DFT results

compound	symmetry	system	theory	calculated smallest direct gap [eV]	experimental value
NaNCO	R3m	-	HSE06@PBE	6.132	-
HAlO2	Pmn21	-	PW91	6.202	-
InAlP2	P-4m2	-	B3PW91	2.953	Al0.5In0.5P (alloy, F-43m): smallest direct gap = 2.61 eV (film, 6e+17 carriers per cm³, p-type cladding layer in laser structure, photoreflectance)
wurtzite CdTe	-	-	DFT-HSE06	1.599	CdTe (P63mc): band gap = 1.47 eV (film, UV-Vis absorption)
LiScS$_{2}$	R-3m, No. 166	+1.5% uniaxial strain parallel to [1-100]	DFT-PBE	2.347	-
antifluorite Rb$_{2}$S	Fm-3m, No. 225	(001) biaxial strain, ε = -0.8%	PBE+D3(BJ)	2.496	-
B$_{2}$NP	P3m1, No. 156	at a pressure of 3 GPa	rSCAN	1.085	-
zincblende ZnS	-	+2.4% biaxial strain parallel to (001), zero out-of-plane strain	GW (G0W0 from PBE)	3.095	ZnS (sphalerite, F-43m): band gap = 3.8 eV (p-type)
zinc-blende GaP	F-43m	at 0.5 GPa	GW (G0W0 from PBEsol)	2.801	GaP (F-43m) at ambient pressure: smallest direct gap = 2.74 eV (approximate)
TiSiC$_{2}$	R3m, No. 160	-	GW (G0W0 from PBE)	1.942	-
antifluorite Li$_{2}$O	-	(111) biaxial strain, ε = +2.4%	PW91	5.094	-
wurtzite ZnO	P6$_{3}$mc, No. 186	-	PBE0@PBE	3.298	band gap = 3.2 eV (bulk)
RbLuSe$_{2}$	R-3m, No. 166	lattice fixed to that of RbLuS$_{2}$	HSE06@PBE	3.425	-
2H-SiC	P6$_{3}$mc, No. 186	at a pressure of 20 GPa	GW (G0W0 from PBE)	5.191	SiC (cubic, F-43m) at ambient pressure: smallest direct gap = 6.0 eV (300 K)
Zn$_{2}$STe	R3m, No. 160	-1.5% uniaxial strain parallel to [0001]	HSE06@PBE	1.175	-
pyrite FeS$_{2}$	Pa-3, No. 205	-	DFT-HSE06	1.860	-
rocksalt SrTe	Fm-3m, No. 225	(001) biaxial strain, ε = +0.8%	GW (G0W0 from PBE)	3.619	unstrained SrTe (Fm-3m): smallest direct gap = 3.6 eV (optical spectroscopy)
anatase (TiO$_{2}$)	-	+4.5% biaxial strain parallel to (110), zero out-of-plane strain	DFT-PBEsol	2.177	unstrained TiO2 (anatase, I41/amd): smallest direct gap = 3.5 eV
α-cristobalite SiO$_{2}$	P4$_{1}$2$_{1}$2, No. 92	-	GLLB-SC	9.833	SiO2 (P42/mnm): optical gap = 8.75 eV (single crystal, 290 K, optical absorption threshold)
α-GeTe	R3m	-1% biaxial strain in the (0001) plane	PBE0@PBE	1.583	-
rock-salt SrS	Fm-3m	+3.6% uniaxial strain along [111]	HSE06@PBE	3.938	unstrained SrS (NaCl structure, Fm-3m): smallest direct gap = 4.83 eV (2 K, at X)
Al$_{2}$PAs	P3m1, No. 156	(11-20) biaxial strain, ε = -2.4%	GW (G0W0 from PBE)	2.436	-
HgCd$_{2}$S$_{3}$	P3m1, No. 156	lattice fixed to that of HgZn$_{2}$S$_{3}$	DFT-PBEsol	0.578	-
CaCd$_{2}$P$_{2}$	P-3m1, No. 164	(0001) biaxial strain, ε = +2.4%	PBE0@PBE	1.922	unstrained CaCd2P2 (P-3m1): band gap = 1.58 eV (powder, photoluminescence)
wurtzite BP	-	(11-20) biaxial strain, ε = +2.4%	GW (G0W0 from PBE)	3.283	BP (F-43m): smallest direct gap = 4.25 eV (film, photo- and electroreflectance)
HfSiC$_{2}$	P3m1, No. 156	(0001) biaxial strain, ε = -1.6%	DFT-PBEsol	0.993	-
hexagonal Li$_{3}$P	-	-	GW (G0W0 from PBEsol)	2.943	-
MgZn$_{2}$Se$_{2}$Te	P3m1, No. 156	-	PBE0	2.531	-
antifluorite Li$_{2}$Te	-	at a pressure of 1.5 GPa	HSE06@PBE	4.243	-
delafossite CuGaO2	R-3m	+2% biaxial strain in the (0001) plane	GLLB-SC	2.872	unstrained CuGaO2 (Pna21): band gap = 1.47 eV (powder, diffuse reflectance absorption edge)
InAl2P3	P3m1	-	LAK	2.775	-
BeZnS$_{2}$	R3m, No. 160	+0.5% uniaxial strain parallel to [0001]	HSE06@PBE	4.500	-